Task: estimate the PW91 result for an ultrathin sheet of Cr3Se4.
Answer: work function 5.07 eV

Task: estimate the r2SCAN result for SrZrO3 (Pnma) (-3% uniaxial strain along [010]).
Answer: energy relative to the unstrained cell 10.35 meV/atom and uniaxial stress, positive in tension -7.927 GPa

Q: What does r2SCAN give for TiMoN2 (P-3m1, trigonal) (+0.5% biaxial strain in the (0001) plane)?
A: The volume is 9.9 Å³/atom.

Task: estimate the PBE result for BaCd2P2 (P-3m1, trigonal).
Answer: density 5.370 g/cm³, mean distance to the nearest neighbour 2.807 Å, lattice constant a 4.457 Å, lattice constant c 7.623 Å and mean distance from the P site to its 4 nearest neighbours 2.712 Å
When BaCd2P2 (P-3m1) is measured, a = 4.402 Å (powder, Guinier X-ray diffraction).

Task: estimate the PBE result for NaLaSn2O6 (P4/mmm) (remark: doubtful: it includes the strain energy of another functional's geometry).
Answer: formation energy -2.04 eV/atom

Task: estimate the MACE-MPA-0 (machine-learned potential) result for InAuSb2 (P-4m2, tetragonal).
Answer: formation energy 0.01 eV/atom

Q: What does LDA give for AgInSn2 (P-6m2, hexagonal) (remark: doubtful)?
A: The density of states within about 0.2 eV of the Fermi level is 0.445 states/eV per atom.

Task: estimate the HSE06 result for NaNbSeS (P-6m2, hexagonal) (-0.75% uniaxial strain along [0001]) (remark: doubtful: the step to a band edge, which was taken from another method's bands, may not hold here).
Answer: calculated band gap 1.11 eV